First-principles data

crystal; symmetry; system; functional; remark; result; observed
K2MnGeF6; R-3; (10-10) surface, 7.0 Å film; HSE12; -; largest spin moment on one atom 4.266 μB; -
MnSnSe4; C2/m; sheet, 2 layers; HSE06; -; largest spin moment on one atom 3.768 μB; -
Cs4IrO4; C2/m, no. 12; -; WC; -; largest spin moment on one atom 1.117 μB; -
Cu2MnZrS4; Fmm2, no. 42; -; LDA; -; largest spin moment on one atom 3.846 μB; -
VMoO5; P4/n, no. 85; -; TASK; -; largest spin moment on one atom 1.083 μB; ordered moment 0.41 μB (for V, 2 K, neutron powder diffraction)
WMoVSe6; Cm, no. 8; atomically thin sheet, 1 layer; HSE06+D3(BJ); -; largest spin moment on one atom 1.257 μB; -
LaIrSbO6; P312; -; HSEsol; -; largest spin moment on one atom 0.611 μB; -
Co4V2SiGe3; Amm2, no. 38; -; PBEsol; doubtful: the cells may be in different spin or electronic states, so their differences needn't come from the stated change; "largest spin moment on one atom 1.478 μB; energy of mixing from Co2VSi2 and Co2VGe2 in the I4/mmm structure -5.622 meV/atom"; -
AgNiO2; C2/m, no. 12; (100) facet, 15.6 Å film; r2SCAN+rVV10; -; largest spin moment on one atom 0.828 μB; -
MnSn4Te2Se3; Cm; -; HSE06; -; largest spin moment on one atom 4.521 μB; -
GdVO4; I41/a, no. 88; (001) facet, 5.6 Å film; PBEsol; -; largest spin moment on one atom 6.843 μB; -
hexagonal U3O8; -; (10-10) facet, 11.7 Å film; r2SCAN; -; largest spin moment on one atom 1.013 μB; -
FeIrPt6; I4/mmm, no. 139; (100) facet, 3.9 Å film; HSE06; doubtful: the result may have an error that comes from the set-up or the analysis; largest spin moment on one atom 3.728 μB; -
Sr3CaIrO6; R-3c, no. 167; -; PBEsol; -; largest spin moment on one atom 0.480 μB; -
Rb2LiCrI6; -; thin film exposing the (10-10) face, about 14 Å thick (on the ordered crystal's own axes), with Cl for the outermost I; HSE03; -; largest spin moment on one atom 3.024 μB; -
RbCrSe2; R-3m, no. 166; (11-20) facet, 5.7 Å film; HISS; -; largest spin moment on one atom 3.504 μB; -